Compound  Space group  Case  Method  Remark  Result  measured
Gd2CoGa4Al4  P4/mmm, No. 123  +2.4% shear deformation between [110] and [001]  PBE  -  density of states within about 0.4 eV of the Fermi energy 0.420 states/eV per atom; spin polarization near EF -18.80 %; highest spin moment of any atom 6.778 μ_B; ΔE vs. the undeformed cell 1.861 meV per atom; shear stress 1.364 GPa  -
Si5C  I-4m2  -2% uniaxial strain along [001]  PBEsol  -  density of states within about 0.2 eV of the Fermi energy 0.062 states/eV per atom  -
Ta2WSi6  C222, No. 21  -  PET-OMat-S (machine-learned potential)  -  mean atomic volume 14.3 Å³ per atom  -
Pb2HfTiO6  I4/m, No. 87  -  MACE-MPA-0 (machine-learned potential)  -  frequency of the lowest Γ-point optical mode (negative values denote imaginary frequencies) -74.62 cm-1  -
ordered Ge1.5Si1.5N4  C2, No. 5  ε_[001] = -4.5%, uniaxial  HSE06@PBE  -  computed minimum direct band gap 4.379 eV  -
boron nitride  P-6m2, No. 187  -  PET-OMAD-S (machine-learned potential)  -  ΔHf 1.10 eV/atom  BN (P63/mmc): formation enthalpy = -250 kJ/mol, or -1.3 eV/atom (298 K, NIST-JANAF thermochemical tables)
SnSSe  P3m1  P3m1 order with 10% unlike pairs  LDA (VWN)  doubtful: it includes the strain energy of another functional's geometry  total energy minus that of the P3m1 configuration in which 20% of pairs are unlike -0.020 meV per atom  -
Co4Ag3Al7  P3m1, No. 156  cell parameters taken from Co4Cu3Al7  PBE  -  density of states within about 0.4 eV of the Fermi energy 0.589 states/eV per atom; highest spin moment of any atom 0.918 μ_B  -
MgNiTi2O6  R3  -  r²SCAN  -  highest spin moment of any atom 1.611 μ_B  -
ordered Si0.5Ge0.5  P-6m2, No. 187  -1% equibiaxial strain in (10-10)  GW (G₀W₀@PBE)  -  computed bandgap energy 0.70 eV  Si0.5Ge0.5 (alloy, amorphous): optical gap = 1.45 eV (film, hydrogenated a-Si,Ge:H, about 50 at.% Ge, glow discharge, Tauc plot)
ordered Ge0.2Si0.8C  I-4m2, No. 119  +2.4% equibiaxial strain in (001)  PBE  -  lattice strain perpendicular to the (001) planes -1.657 %  -
W2Mo2S7Se  -  ultrathin sheet  GFN1-xTB (tight binding)  -  average electron effective mass 0.50 mₑ  -
MgCu2-type ScAl2  -  -  PBEsol  -  lattice parameter a 7.527 Å; theoretical density 3.082 g/cm^3; ⟨dNN⟩ 2.814 Å; shortest Sc–neighbor distance in the first coordination shell 3.120 Å; maximum first-shell bond length around scandium 3.259 Å  a = 7.58 Å (Cu2Mg type), density = 3.017 g/cm³ (X-ray density)
BaCaTiO4  I4mm, No. 107  -0.8% equibiaxial strain in (100)  PBEsol  -  computed minimum direct band gap 1.985 eV  -
SrSc2ZrO6  P4/mmm, No. 123  -  PBEsol  -  frequency of the lowest Γ-point optical mode (negative values denote imaginary frequencies) -294.2 cm-1  -
Pt2IrAg  C2/m, No. 12  -  SevenNet-l3i5 (machine-learned potential)  without LO-TO splitting  highest phonon wavenumber at q = 0 (without LO–TO splitting) 200 cm-1  -
Zr6SiGeO16  C2, No. 5  -  PBE  -  theoretical density 5.632 g/cm^3; ⟨dNN⟩ 1.926 Å; lattice parameter a 11.70 Å; unit-cell parameter b 5.024 Å; cell length c 10.04 Å; lattice parameter β (conventional cell) 115.4 deg  -
Ga4Al3As7  Cm, No. 8  under biaxial strain of +2.4% in the (100) plane, other dimensions fixed  HSE06@PBE  -  computed minimum direct band gap 1.451 eV  -
GaPb3  P63/mmc, No. 194  +2% equibiaxial strain in (0001)  PBE  -  lattice strain perpendicular to the (0001) planes -1.531 %  -
In2AlAs3  P3m1, No. 156  -  PBE  -  computed minimum direct band gap 0.197 eV  -
HgZn4S3Se2  R3m, No. 160  -  PBE  -  ΔHf -0.65 eV/atom  -
Cu2AuAl  Fm-3m, No. 225  P = 7.5 GPa  PBE  -  density of states within about 0.2 eV of the Fermi energy 0.258 states/eV per atom; average electron speed at the Fermi level 12.47 10⁵ m/s  -
lead zirconate  P4mm, No. 99  -  PBEsol  -  frequency of the lowest Γ-point optical mode (negative values denote imaginary frequencies) -57.68 cm-1  -
Sr2H3I  P-3m1, No. 164  -  HSE06@PBE  -  computed minimum direct band gap 3.583 eV  -
Ba3HfNb2O9  P4/mmm, No. 123  -  MACE-MPA-0 (machine-learned potential)  -  bulk modulus B0 156 GPa  -
Hf2ZrSe6  P-3m1, No. 164  -  PBE+D3(BJ)  -  mean atomic volume 24.3 Å³ per atom  -
silver bromide  -  ultrathin sheet  PBEsol  -  E_vac − E_CBM 4.52 eV  -
phosphorus trichloride  P63, No. 173  -  rev-vdW-DF2  -  VRH shear modulus G 3.81 GPa; Young's modulus E in the Hill approximation 9.75 GPa; elastic constant C11 12.23 GPa; elastic constant C12 4.01 GPa; elastic constant C13 6.16 GPa  -
CsFeS2  Immm  +1.5% biaxial strain in the (001) plane  PBE  -  magnetic moment 0.00 μ_B/atom  -
MoZr2Se6  C2/m, No. 12  -  LDA  not the ground state  magnetic moment 0.00 μ_B/atom  -
cubic spinel germanium nitride  -  [110] axis strained by +2%, remaining dimensions unchanged  LDA  -  average electron effective mass 0.19 mₑ  -
La2BiSb3  Aem2, No. 39  -3% equibiaxial strain in (001)  PBEsol  -  mean in-plane normal stress in the tension-positive convention -4.151 GPa  -